formula & symmetry & case & method & remark & result & observed \\
\hline
CoNi4Al5 & P4/m & - & PBE & - & density of states within about 0.2 eV of the Fermi level 0.499 states/eV per atom; spin polarisation near the Fermi level 2.43 %; largest spin moment on one atom 0.300 μB & - \\
ordered Cs$_{0.5}$Rb$_{0.5}$ & #11 & (010) slab, thickness t = 8.4 Å & PBEsol & - & surface energy 0.08 J/m2 & - \\
Sb$_2$Se$_2$Te & - & two-dimensional (2D) nanosheet & HSE06 & doubtful & electron affinity 4.03 eV & - \\
Ge2Si3C3Sn2 & P3m1 & P substituting for C (site 1 of 3), 1 in 9 & PBE & doubtful: it includes the strain energy of another functional's geometry & substitution energy -0.16 eV & - \\
Sc$_3$RuC$_4$ & #71 & (100) slab, thickness t = 8.2 Å & r2SCAN+D3(BJ)-ATM & doubtful: it includes the strain energy of another functional's geometry & surface energy 2.50 J/m2 & - \\
ZnTa$_2$O$_6$ & #5 & - & PBE & - & calculated band gap 3.94 eV & ZnTa2O6 (Pbcn): band gap = 4.36 eV \\
ordered SnS$_{0.5}$Se$_{1.5}$ & #6 & - & PBE+D3(BJ) & doubtful & hole mass (harmonic mean over directions) 0.611 m_e & - \\
CoNiSi$_4$ & #166 & (11$\bar{2}$0) slab, thickness t = 7.5 Å & WC & - & density of states within about 0.2 eV of the Fermi level 0.387 states/eV per atom & - \\
TiRuTe & F-43m & Se substituting for Te, 1 in 8 & r2SCAN & - & calculated widest gap near the Fermi level 1.006 eV; calculated gap between filled and empty levels 1.006 eV & - \\
NbSiAs & #129 & substitutional vanadium impurity at the Nb site, sublattice concentration 1/8 & r2SCAN & - & substitution energy 0.75 eV & - \\
TiTe$_2$ & #12 & - & LDA & - & volume 25.4 Å³/atom & TiTe2 (P-3m1): volume = 26.76 Å³/atom (diffraction) \\
PtTe$_2$ & #164 & (10$\bar{1}$0) slab, thickness t = 7.0 Å & PBE & - & surface energy 0.37 J/m2 & - \\
VBr$_3$ & #148 & two-dimensional (2D) nanosheet, 1 ML & rev-vdW-DF2 & - & largest spin moment on one atom 1.938 μB & - \\
TaCo3 & - & (0001) film, about 10 Å thick, with Ag for the outermost Co & PBE & - & density of states within about 0.2 eV of the Fermi level 0.651 states/eV per atom; spin polarisation near the Fermi level -33.01 %; largest spin moment on one atom 0.517 μB & - \\
Mg$_2$ZnO$_3$ & #164 & neutral O vacancy ($\mathrm{V_{O}}$) (next to 6 Mg), 24-atom host supercell & PBE & - & mean outward shift of the defect site's first shell of neighbours 0.015 Å; largest shift of a host atom 0.016 Å & - \\
ordered Sn$_{0.5}$Ge$_{0.5}$Te & #123 & (110) slab, thickness t = 12.2 Å & PBEsol & - & surface energy 0.19 J/m2 & - \\
W$_2$MoS$_3$Se$_3$ & #8 & - & PET-OMat-S+D3(BJ) (machine-learned potential) & - & shear modulus (Hill average) 36.17 GPa; Young's modulus (Hill average) 89.25 GPa; Poisson's ratio (Hill average) 0.234 & - \\
ordered GeS$_{0.5}$Se$_{0.5}$ & #11 & two-dimensional (2D) nanosheet, 1 ML & HSE06@PBE & - & calculated smallest direct gap 1.947 eV & bulk GeS0.5Se0.5 (alloy, Pnma): smallest direct gap = 1.38 eV (polarised absorption and photoreflectance) \\
Ni & Fm-3m & (111) surface, 10.2 Å film & MACE-MPA-0 (machine-learned potential) & - & surface energy 2.61 J/m2 & Ni (Fm-3m): mean surface energy = 1.94 J/m² (at melting point, in vacuum, zero creep) \\
RuCoAl$_2$ & #123 & - & PBEsol & - & elastic constant C13 144.3 GPa; elastic constant C33 342.4 GPa; elastic constant C44 134.2 GPa; Poisson's ratio (Hill average) 0.258; longitudinal speed of sound in a polycrystal 7.060 km/s; transverse speed of sound in a polycrystal 4.031 km/s & - \\
TaVC2 & R-3m & (10-10) surface, 3.5 Å film & PET-OMat-S (machine-learned potential) & - & surface energy 2.57 J/m2 & - \\
MoB$_4$ & #71 & neutral interstitial B ($\mathrm{B_{i}}$), 25-atom host supercell & r2SCAN & - & density of states within about 0.4 eV of the Fermi level 0.144 states/eV per atom & - \\
ordered Ge$_{0.2}$Si$_{0.8}$ & #160 & neutral Si vacancy ($\mathrm{V_{Si}}$) (site 3 of 8), germanium-rich, 30 atoms/cell & MACE-MPA-0 (machine-learned potential) & - & formation energy 2.17 eV & - \\
HfSn3O8 & Pmmm & neutral Sn vacancy (site 1 of 3), 24-atom cell, from the pure elements & SevenNet-0 (machine-learned potential) & - & formation energy 11.62 eV & - \\
ordered PtSTe$_{0.25}$Se$_{0.75}$ & - & substitutional Ga impurity at the Pt site ($\mathrm{Ga_{Pt}}$) (next to 3 S and 3 Se) in a sheet, 8.33% Ga doping & PBEsol & - & height between the outermost atoms 2.785 Å; mean distance from the doped site to its 6 nearest neighbours 2.547 Å; change in area per atom -0.560 % & - \\
Mg$_3$F$_2$Br$_4$ & #139 & (100) slab, thickness t = 15.4 Å & WC & - & electron affinity 3.58 eV & - \\
ordered GaSe$_{0.5}$S$_{0.5}$ & #187 & neutral F interstitial ($\mathrm{F_{i}}$), 32-atom host supercell & vdW-DF-cx & doubtful & net spin moment of the cell 0.148 μB; largest spin moment on one atom 0.023 μB & - \\
ordered Mg$_{0.5}$Zn$_{0.5}$O & #156 & (11$\bar{2}$0) slab, thickness t = 4.9 Å & PBE & - & electron affinity 3.51 eV & - \\
GeSi$_2$C$_3$ & #156 & substitutional Al impurity at the Si site ($\mathrm{Al_{Si}}$) (site 3 of 4), 25% Al doping & PBE & - & lattice constant a 3.165 Å; lattice constant c 15.82 Å; mean distance from the doped site to its 4 nearest neighbours 2.011 Å; change in volume per atom 2.871 % & - \\
HfWO$_4$ & - & slab cut parallel to the (010) plane, ~10 Å thick ({110} of the parent tetragonal lattice), outermost O replaced by Se & PBEsol & - & mean distance to the nearest neighbour 2.057 Å; height between the outermost atoms 11.07 Å; distance from a replaced site to the nearest atom of the rest of the film 2.422 Å & - \\
hcp Cu & #194 & biaxially strained by -1.2% in the (0001) plane & PBEsol & doubtful & density of states within about 0.4 eV of the Fermi level 0.315 states/eV per atom & - \\
Ge2Sc2SeTe4 & Cm & (010) surface, 8.6 Å film & HSE06 & - & electron affinity 3.64 eV & - \\